First-principles data

* In5NP2As2 (R3m): PBE mean atomic volume 25.5 Å³ per atom
* Ca1 Fe3 La1 O7 (Cmm2): PBE+U mean atomic volume 14.6 Å³ per atom
* Mo1 S2 Se2 W1 (Pm): MACE-MPA-0+D3(BJ) (machine-learned potential) mean atomic volume 18.9 Å³ per atom
* rocksalt InN: GFN1-xTB (tight binding) mean atomic volume 14.4 Å³ per atom; vs experiment: InN (P63mc): volume = 15.39 Å³/atom (diffraction)